Calculated properties

monoclinic Co3Ge4Pd in C2/m; BEEF-vdW; density of states within about 0.2 eV of the Fermi level 0.644 states/eV per atom
orthorhombic O2Pb in Pnma, uniaxially strained by +2% along [010]; HSE06 (remark: doubtful); calculated smallest direct gap 0.526 eV
monoclinic ordered ScZrSe1.5S1.5 in Pm; MACE-MPA-0 (machine-learned potential); bulk modulus 35 GPa
wolframite-type NbO4Sc in P2/c; B3LYP; calculated smallest direct gap 5.442 eV; vs expt.: band gap 4.8 eV (monoclinic wolframite-type, powder, UV-vis diffuse reflectance)